First-principles data

Within MACE-MPA-0 (machine-learned potential), W2Ru2GeSi7 in Pm (remark: without LO-TO splitting) is found to have a maximum zone-center phonon frequency (no LO-TO splitting) of 356 1/cm.
Within GGA-PBE, Ni3ZnN in Pm-3m (on the lattice of Mn3ZnN) (remark: without LO-TO splitting) is found to have a maximum zone-center phonon frequency (no LO-TO splitting) of 562 1/cm.
NbLaO₄ in P4̄m2, No. 115 was studied in r²SCAN, where its calculated E_gap equals 1.71 eV. In experiments on NbLaO4 (monoclinic fergusonite, C2/c), the band gap is 4.35 eV (powder, UV-vis diffuse reflectance).
orthorhombic SiSe₂ was studied in PBEsol+D3, where its volume per atom equals 25.8 Å^3/atom. Measurements on it find a volume of 28.28 Å³/atom (diffraction).
PdCo in R3̄m, No. 166 (biaxially strained by -1.5% in the (101̄0) plane) was studied in WC, where its density of states N(E) averaged over approximately EF ± 0.2 eV equals 1.089 states/eV per atom, its mean magnitude of the group velocity on the Fermi surface equals 3.524 10⁵ m/s, its degree of spin polarisation around EF equals -74.93 % and its highest spin magnetic moment among all atomic sites equals 1.914 μ_B. In experiments on unstrained PdCo (alloy, Fm-3m), the ordered moment is 2 μB (for Co, neutron diffuse scattering).
Within r²SCAN, InCu₂Ir in R3m, No. 160 (at 2.5 GPa) is found to have a volume per atom of 14.2 Å^3/atom.
Within r²SCAN, GaSe in I4/mcm, No. 140 (+1.2% [110] uniaxial strain) is found to have a lattice parameter a of 7.827 angstrom, a cell parameter along the c axis of 6.255 angstrom, a mass density of 5.155 g/cm³, a mean distance to the closest neighbouring atom of 2.603 angstrom, a minimum first-shell distance around Ga of 2.427 angstrom and a maximum distance from Ga to its first-shell neighbors of 3.319 angstrom. In experiments on unstrained GaSe (phase not stated), the density is 5 g/cm³.
ordered Rb₀.₅K₀.₅Re₂As₂ in C2/m, No. 12 was studied in DFT-LDA, where its density of states N(E) averaged over approximately EF ± 0.2 eV equals 0.508 states/eV per atom.
purple plague (Al2Au) in Fm-3m was studied in EAM (force field) (remark: without LO-TO splitting), where its maximum zone-center phonon frequency (no LO-TO splitting) equals 191 1/cm.
ordered In₀.₇₅Al₀.₂₅P₀.₂₅As₀.₇₅ in P3m1, No. 156 was studied in GGA-PBEsol, where its formation energy equals -0.24 eV/atom.
Within GGA-PBEsol, InLi3H8N4 in I-4 is found to have a formation energy of -0.41 eV/atom.
Within PET-OMAD-S (machine-learned potential), rhombohedral Sb in R-3m (-2% uniaxial strain along [11-20]) is found to have a volume per atom of 29.6 Å^3/atom. In the lab, unstrained Sb (R-3m) shows a volume of 29.96 Å³/atom (4 K, diffraction).
Within WC, BaSrTi2O6 in Fm-3m is found to have a volume per atom of 12.3 Å^3/atom.
Within RPBE, InSc2BN4 in Cm (remark: doubtful: this method may have relaxed the cell to another structure than the given one) is found to have a conduction-band effective mass of 0.33 m_e.
TaNbFe4In2 in R-3m was studied in GGA-PBE, where its mass density equals 10.50 g/cm³, its mean distance to the closest neighbouring atom equals 2.650 angstrom, its lattice parameter a equals 4.332 angstrom, its cell parameter along the c axis equals 21.22 angstrom and its mean In-site bond distance (CN = 8) equals 2.653 angstrom.
Bi₂Al₂Li₃ in C2/m, No. 12 was studied in vdW-DF, where its density of states N(E) averaged over approximately EF ± 0.2 eV equals 0.262 states/eV per atom.
ordered Si₀.₆Ge₀.₄ in R3̄m, No. 166 was studied in rVV10, where its formation energy equals 0.62 eV/atom.
Within PW91, a two-dimensional (2D) nanosheet of Ge₂NCl is found to have an ionization energy of 4.75 eV.
rock-salt KI was studied in GGA-PBE, where its volume per atom equals 46.3 Å^3/atom. In the lab, it shows a volume of 43.78 Å³/atom (diffraction).
Within GGA-PBE, NiCo₂Si₃ in P3̄m1, No. 164 (same cell size and shape as Co₂NiAl₃) is found to have a density of states N(E) averaged over approximately EF ± 0.2 eV of 0.558 states/eV per atom.
AlGa₂Sb₃ in Cm, No. 8 was studied in GGA-PBEsol, where its mass density equals 5.101 g/cm³, its mean distance to the closest neighbouring atom equals 2.651 angstrom, its lattice parameter a equals 18.88 angstrom, its lattice constant b equals 4.341 angstrom, its cell parameter along the c axis equals 8.679 angstrom and its conventional-cell β equals 103.3 deg.
CuCoOSe in R3m was studied in GGA-PBE (remark: doubtful), where its average Cu-site bond length (first coordination sphere) equals 1.842 angstrom.
tetragonal TiBaO₃ in P4mm, No. 99 (at 2 GPa) was studied in PET-OMAD-S (machine-learned potential), where its volume per atom equals 12.5 Å^3/atom. When TiBaO3 (P4mm) at ambient pressure is measured, the volume is 12.86 Å³/atom (diffraction).
NiCo₂Pt in P3m1, No. 156 was studied in GGA-PBEsol (remark: doubtful), where its density of states N(E) averaged over approximately EF ± 0.2 eV equals 0.862 states/eV per atom.
CsCu2I3 in Cmcm was studied in GGA-PBEsol, where its formation energy equals -0.77 eV/atom.
Within GGA-PBEsol, HfTi2SiO8 in Pmmm is found to have a mass density of 5.706 g/cm³, a mean distance to the closest neighbouring atom of 1.908 angstrom, a lattice parameter a of 2.958 angstrom, a lattice constant b of 6.483 angstrom, a cell parameter along the c axis of 6.530 angstrom and a mean Si-site bond distance (CN = 6) of 1.893 angstrom.
ordered AlAs₀.₅Sb₀.₅ in R3m, No. 160 (biaxially strained by -1.6% in the (0001) plane) was studied in PBE+D3, where its directionally averaged hole effective mass (harmonic mean) equals 0.191 m_e and its half-trace of the in-plane stress tensor (compression negative) equals -2.165 GPa.
PtHfS₄ in P2/m, No. 10 was studied in PBE+D3(BJ), where its mass density equals 6.999 g/cm³, its mean distance to the closest neighbouring atom equals 2.445 angstrom, its lattice parameter a equals 5.635 angstrom, its lattice constant b equals 3.595 angstrom, its cell parameter along the c axis equals 5.881 angstrom and its conventional-cell β equals 92.21 deg.
AlB₂N₂P in Amm2, No. 38 was studied in r2SCAN+rVV10, where its lattice parameter a equals 6.774 angstrom, its lattice constant b equals 2.917 angstrom, its cell parameter along the c axis equals 15.65 angstrom, its mass density equals 2.311 g/cm³ and its mean distance to the closest neighbouring atom equals 1.572 angstrom.
ordered Sc₀.₅Al₀.₅YN₂ in P4mm, No. 99 was studied in MACE-MPA-0 (machine-learned potential), where its volume per atom equals 12.8 Å^3/atom.
AlRuBi₂O₆ in I4/m, No. 87 was studied in MACE-MPA-0 (machine-learned potential), where its formation energy equals -1.57 eV/atom.
Within optB88-vdW, NbLuSe₄ in P6̄m2, No. 187 is found to have a density of states N(E) averaged over approximately EF ± 0.2 eV of 1.167 states/eV per atom.